Simulation summary

crystal  symmetry  case  lab value  theory  result
hexagonal diamond Si  P63/mmc  -0.5% biaxial strain in the (10-10) plane  -  PET-OMAD-S (machine-learned potential)  energy relative to the unstrained cell 0.560 meV/atom; mean in-plane stress, positive in tension -0.904 GPa
SnWS3Se  P3m1, no. 156  (0001) in-plane biaxial strain of +1%  -  vdW-DF-C09  density of states within about 0.2 eV of the Fermi level 0.279 states/eV per atom
Ga5P3As2  R3m  -  GaAs0.4P0.6 (alloy, F-43m): band gap 2.1 eV (300 K)  LDA (VWN)  computed band gap 0.59 eV
Ge7C  P3m1, no. 156  (0001) in-plane biaxial strain of -1.6%  -  GFN1-xTB (tight binding)  volume 21.0 Å³/atom